DFT results

Ruddlesden-Popper Ca₃Ti₂O₇, (001) biaxial strain, ε = +1.5%; PBE0; calculated bandgap energy 4.7 eV; vs measured: unstrained Ca3Ti2O7 (Cmc21): band gap = 3.94 eV (single crystal, 300 K, optical absorption)
LiBSe₂ [I4̄2d, #122]; MS0; direction-averaged hole mass m_h (harmonic mean) 0.416 m_0; median energy of optical excitations 6.761 eV
α-B [R-3m], -1.6% uniaxial strain along [11-20]; r²SCAN; direction-averaged hole mass m_h (harmonic mean) 0.268 m_0; energy difference ΔE with respect to the unstrained lattice 2.733 meV/atom; uniaxial stress σ (positive in tension) -7.594 GPa; vs measured: unstrained B (β-rhombohedral, R-3m): hole mass = 1.8 m_e
Fe₃Pt₂Ni [P3m1, #156]; SevenNet-l3i5 (machine-learned potential); lowest q = 0 optical phonon frequency ν_opt (minus sign if imaginary) 42.02 cm-1
SnBiTe₃ [P3̄1m, #162]; rev-vdW-DF2; calculated bandgap energy 0.0 eV
8H-SiC [P63mc], +1.8% shear strain between [11-20] and [1-100]; PET-OMAD-S+D3(BJ) (machine-learned potential); energy difference ΔE with respect to the unstrained lattice 1.812 meV/atom; shear component of the stress tensor 3.185 GPa
AuSbS₂ [Pnma, #62]; LAK (remark: doubtful: it includes the strain energy of another functional's geometry); formation energy -0.1 eV per atom
Eu₂AgAuAs₂ [P6̄m2, #187], +3% [11̄00] uniaxial strain; GGA-PBEsol; a-axis lattice constant 4.531 angstrom; c 7.761 angstrom; ρ_calc 9.315 g cm⁻³; mean nearest-neighbor separation 2.787 angstrom; shortest center-to-vertex distance in the Eu coordination polyhedron 3.200 angstrom; maximum first-shell bond length around europium 3.311 angstrom
Nb3Pt5 [P4/mmm]; r²SCAN; ρ_calc 16.29 g cm⁻³; mean nearest-neighbor separation 2.785 angstrom; a-axis lattice constant 2.819 angstrom; c 16.09 angstrom; mean bond length between the Nb site and its 12 nearest neighbours 2.810 angstrom
SrCuSb [P4/nmm]; PBEsol+D3(BJ); DOS within ~0.2 eV of E_F 0.182 states/eV per atom
double perovskite Ba₂MgWO₆ [Fm3̄m, #225]; GGA-PBEsol; ρ_calc 7.309 g cm⁻³; mean nearest-neighbor separation 2.135 angstrom; a-axis lattice constant 8.072 angstrom; mean bond length between the Mg site and its 6 nearest neighbours 2.102 angstrom; vs measured: a = 8.101 Å (single crystal, 100 K, single-crystal X-ray diffraction)
B₂Al₄N₅As [P3m1, #156]; r²SCAN+rVV10; DOS within ~0.4 eV of E_F 0.073 states/eV per atom
Co₂AuSn [P4/mmm, #123]; PET-OMat-S (machine-learned potential); G_VRH 61.55 GPa; Young's modulus (Voigt–Reuss–Hill average) 161.5 GPa; c11 229.1 GPa; c12 78.68 GPa; c13 124.4 GPa; c33 176.1 GPa
BaAlBO₃F₂ [P6₃/m, #176], pressure: 8 GPa; PET-OMAD-S (machine-learned potential); volume 11 Å³/atom; vs measured: BaAlBO3F2 (P63/m) at ambient pressure: volume = 12.12 Å³/atom (diffraction)
Sn₂MnSe₃S₃ [Cm, #8], (001) biaxial strain, ε = +1.5%; HISS; net spin moment 0.3 Bohr magnetons per atom
SrAu5 [P6/mmm]; SCAN+rVV10; calculated bandgap energy 0.0 eV
Na₂TlInI₄ [Imma, #74]; DFT-LDA; direction-averaged hole mass m_h (harmonic mean) 1.360 m_0
SnGe3Te4 [Pmmm]; B3LYP; calculated minimum direct band gap 0.422 eV
CaPbZn₂O₂S₂ [P3m1, #156], cell parameters taken from SrPbZn₂O₂S₂; rev-vdW-DF2; c33 82.12 GPa; c44 23.75 GPa; Voigt-Reuss-Hill Poisson ratio ν_VRH 0.287
YScO3 [Pnma], -3% uniaxial strain along [001]; G0W0+BSE; binding energy of the first direct exciton 0.585 eV; power reflection coefficient at 589 nm 12.53 %; optical constant n at 589 nm 2.096
LaSc₃O₆ [Imm2, #44], (010) biaxial strain, ε = +0.5%; r²SCAN; electron effective mass m* 2.10 m_0
LaRh₂Si₂ [I4/mmm, #139], cell parameters taken from URh₂Si₂; GGA-PBEsol; DOS within ~0.4 eV of E_F 0.490 states/eV per atom; maximum phonon frequency at Γ (simulation cell) 426.7 cm-1
Mo3Co2NiSi3 [P3m1], +2% uniaxial strain along [1-100], other dimensions held; HSE; calculated bandgap energy 0.0 eV
Nb₃Co₃GeSi₂ [P6̄, #174]; r²SCAN; formation energy -0.5 eV per atom
1T-NbS₂ [P3̄m1, #164], -1% [112̄0] uniaxial strain; vdW-DF; DOS within ~0.2 eV of E_F 0.616 states/eV per atom; average electron speed at the Fermi level 4.338 10⁵ m/s
Ni₈Al [I4/mmm, #139]; PET-OMat-S (machine-learned potential) (remark: without LO-TO splitting); ω_max(Γ) 335 cm-1
CaZnSiGeN₄ [I4̄, #82], (001) biaxial strain, ε = +2%; HSE; calculated bandgap energy 3.5 eV
CaCdC2O6 [R-3]; MS1; calculated bandgap energy 4.2 eV
CoNi3Fe2 [P3m1]; GGA-PBEsol; formation energy 0.0 eV per atom
BaCaAl₄O₈ [Pm, #6], (100) biaxial strain, ε = -2.25%; HSE; a-axis lattice constant 5.684 angstrom; lattice constant b 3.742 angstrom; c 7.284 angstrom; ρ_calc 4.499 g cm⁻³; mean nearest-neighbor separation 1.954 angstrom; shortest center-to-vertex distance in the Ca coordination polyhedron 2.451 angstrom
Rb₃SbF₆ [R3, #146], (0001) biaxial strain, ε = +2%; HSE; calculated minimum direct band gap 5.775 eV; energy difference ΔE with respect to the unstrained lattice 2.484 meV/atom; ⟨σ_∥⟩ (tension positive) 1.038 GPa
Ga₄Al₃InAs₆P₂ [Cm, #8]; HSE; formation energy -0.5 eV per atom